Computed values

compound  space group  case  theory  remark  result  observed
VMoSiGe  Pmm2  -  OFR2  -  formation enthalpy -0.14 eV atom⁻¹  -
Al1 Ni2  Cmc2₁  10 GPa  HISS  -  D(E) averaged from about 0.2 eV below to about 0.2 eV above EF 0.314 states/eV per atom  -
Cu1 Ti1 W1  I4mm  in the unit cell of TiWAl  r2SCAN  -  in-plane ρ0 × λ (⊥ c) 9.577 10⁻¹⁶ Ω m²; out-of-plane (c-axis) ρλ product 13.26 10⁻¹⁶ Ω m²  -
Cd1 H6 Mg1 Sr1  P312  -  SCAN+rVV10  -  mh* (harmonic average over directions) 0.651 mₑ  -
Ga1 Pb1 V4  P4/mmm  -  PBEsol  -  volume 14.9 A^3/atom  -
Pd2 Zn1 Zr1  P6₃/mmc  -  r2SCAN  -  room-temperature resistivity 21.5 μΩ·cm  -
Al4 Hf1 Ta2  I4/mmm  -  r²SCAN+SOC  doubtful: the average over energy may be far from the value at the Fermi level itself, and can even change the other way  D(E) averaged from about 0.2 eV below to about 0.2 eV above EF 0.258 states/eV per atom  -
monoclinic WO₃  P2₁/c  5 GPa  HSE06  -  volume 12.4 A^3/atom  WO3 (P21/c) at ambient pressure: volume = 13.22 Å³/atom (diffraction)
As2Se3  P-3m1  -  MACE-MPA-0+D3(BJ) (machine-learned potential)  without LO-TO splitting  highest phonon wavenumber at q = 0 (without LO–TO splitting) 264 cm-1  -
In3GaAlP5  Cm  -  r2SCAN  without LO-TO splitting  highest phonon wavenumber at q = 0 (without LO–TO splitting) 423 cm-1  -
Cs3RbAu2P2  Pm  +3% biaxial strain in the (001) plane, other dimensions held  PBEsol  -  lowest optical phonon frequency at Γ (imaginary shown as negative) 23.66 cm-1  -
Ba2Al4Si3Ge  P-4m2  -  LDA  -  D(E) averaged from about 0.2 eV below to about 0.2 eV above EF 0.367 states/eV per atom  -
As5 In6 Sb1  Cm  -  r2SCAN  -  lowest optical phonon frequency at Γ (imaginary shown as negative) 36.55 cm-1  -
Ba3Pd3Zn3AlSi2  Cm  -  r2SCAN  -  calculated band gap 0.00 eV  -
Al1 Mg1 Pd1 Zr1  F4̄3m  in the unit cell of MgZrPdZn  OFR2  -  D(E) averaged from about 0.2 eV below to about 0.2 eV above EF 0.430 states/eV per atom; average vF 5.089 10⁵ m/s  -
Ca1 F2  P4₂/mnm  -  PET-OMat-S (machine-learned potential)  -  isotropic average of the lattice thermal conductivity tensor at 300 K 10.16 W/m-K; κL (⊥ c, 300 K) 8.431 W/m-K; lattice thermal conductivity κL along c at 300 K 13.63 W/m-K; lattice thermal conductivity (κxx + κyy + κzz)/3 at 300 K with one isotope per element 10.21 W/m-K  Ca1 F2 (Fm-3m): thermal conductivity = 9.2 W/(m K) (295 K), thermal conductivity = 9.7 W/(m K); Ca1 F2 (phase not stated): thermal conductivity = 10 W/(m K) (undoped)